BaZnOSe (P63mc) by r2SCAN+rVV10 -> magnetic moment per atom 0.0 Bohr magnetons per atom
Ga₃VO₇ (R3m, rhombohedral) by r2SCAN -> magnetic moment per atom 0.0 Bohr magnetons per atom
ZrNi₄Sn (F-43m, cubic) by r2SCAN -> magnetic moment per atom 0.1 Bohr magnetons per atom
MnFeP₂ (P2₁/m, monoclinic) by r2SCAN -> magnetic moment per atom 0.0 Bohr magnetons per atom
Sr2CrOsO6 (R-3) by r2SCAN -> magnetic moment per atom 0.0 Bohr magnetons per atom; vs experimental value: saturation moment per atom = 0.022 μB (polycrystal, 4.5 K, vibrating-sample magnetometry up to 35 T)
CuN₃ (I4₁/amd, tetragonal) by r2SCAN+rVV10 -> magnetic moment per atom 0.0 Bohr magnetons per atom
LiHg₂GaS₄ (I-42m, tetragonal) by r2SCAN+rVV10 -> magnetic moment per atom 0.0 Bohr magnetons per atom
ScHf₂N (Cmmm, orthorhombic) by r2SCAN -> magnetic moment per atom 0.0 Bohr magnetons per atom
Sr₂MoO₅ (P1, triclinic) by HSE06 -> magnetic moment per atom 0.0 Bohr magnetons per atom
K₃SiTe₃ (C2/m, monoclinic) by r2SCAN -> magnetic moment per atom 0.0 Bohr magnetons per atom
Bi₂Ge₂Se₅ (P-3m1, trigonal) by vdW-DF-cx -> magnetic moment per atom 0.0 Bohr magnetons per atom
NbMnSi (P-62m, hexagonal) by r2SCAN -> magnetic moment per atom 0.0 Bohr magnetons per atom
K₂GeTeO₆ (R3, rhombohedral) by r2SCAN -> magnetic moment per atom 0.0 Bohr magnetons per atom
Zr3Co8In (P3m1) by r2SCAN (remark: the magnetic order is undecided) -> magnetic moment per atom 0.9 Bohr magnetons per atom
Sr₃Ni₂Cu₄P₆ (I4/mmm, tetragonal) by r2SCAN -> magnetic moment per atom 0.0 Bohr magnetons per atom
Rb₂NaAsF₆ (Fm-3m, cubic) by r2SCAN -> magnetic moment per atom 0.0 Bohr magnetons per atom
CdAl₄As₄S (Cm, monoclinic) by r2SCAN+rVV10 -> magnetic moment per atom 0.0 Bohr magnetons per atom
BaInSb (Pnma) by r2SCAN+rVV10 -> magnetic moment per atom 0.0 Bohr magnetons per atom
Ba₂Ir₃O₈ (C2/m, monoclinic) by r2SCAN -> magnetic moment per atom 0.2 Bohr magnetons per atom
Sc3RhO6 (R-3) by r2SCAN -> magnetic moment per atom 0.0 Bohr magnetons per atom
Sc₃TaN₄ (Cmmm, orthorhombic) by r2SCAN -> magnetic moment per atom 0.0 Bohr magnetons per atom
orthorhombic SrCuO₂ by r2SCAN+U -> magnetic moment per atom 0.0 Bohr magnetons per atom
SrGeSe₂ (Cc, monoclinic) by r2SCAN+rVV10 -> magnetic moment per atom 0.0 Bohr magnetons per atom
Sr2CuGaO3S (P4/nmm) by r2SCAN -> magnetic moment per atom 0.0 Bohr magnetons per atom
AlTiTaO₆ (P4₂nm, tetragonal) by r2SCAN -> magnetic moment per atom 0.0 Bohr magnetons per atom
Sc₄CoGe₈ (Pmm2, orthorhombic) by r2SCAN -> magnetic moment per atom 0.0 Bohr magnetons per atom
half-Heusler ZrPdGe (F-43m) by r2SCAN -> magnetic moment per atom 0.0 Bohr magnetons per atom
Na₃Ca₄(PO₄)₃(TeO₃) (P6₃, hexagonal) by r2SCAN -> magnetic moment per atom 0.0 Bohr magnetons per atom
CeRuB₂ (Pnma, orthorhombic) by r2SCAN -> magnetic moment per atom 0.0 Bohr magnetons per atom
Li₈TaNb₇O₂₄ (R3, rhombohedral) by r2SCAN -> magnetic moment per atom 0.0 Bohr magnetons per atom
Pd3Se (Cmcm) by r2SCAN -> magnetic moment per atom 0.0 Bohr magnetons per atom
FeBeB (Pnma, orthorhombic) by r2SCAN -> magnetic moment per atom 0.0 Bohr magnetons per atom